First-principles data

Zn2HfSnO6 (R3), +2.4% biaxial strain in the (11-20) plane / SevenNet-0 (machine-learned potential) / E_strain 10.36 meV atom⁻¹ / mean in-plane normal stress in the tension-positive convention 5.699 GPa
Cu4Zn4AsP3 (P-43m), -3% biaxial strain in the (001) plane / r2SCAN+rVV10 / electronic DOS in a window of about ±0.4 eV centered on the Fermi energy 0.064 states/eV per atom / mean in-plane normal stress in the tension-positive convention -3.721 GPa
AlBAs2 (P3m1, trigonal) / rev-vdW-DF2 / formation energy per atom 0.21 eV atom⁻¹
β-CuSe / DFT-PBE / V/N 20.3 Å³ per atom; vs experiment: CuSe (P63/mmc): volume = 19.31 Å³/atom (diffraction)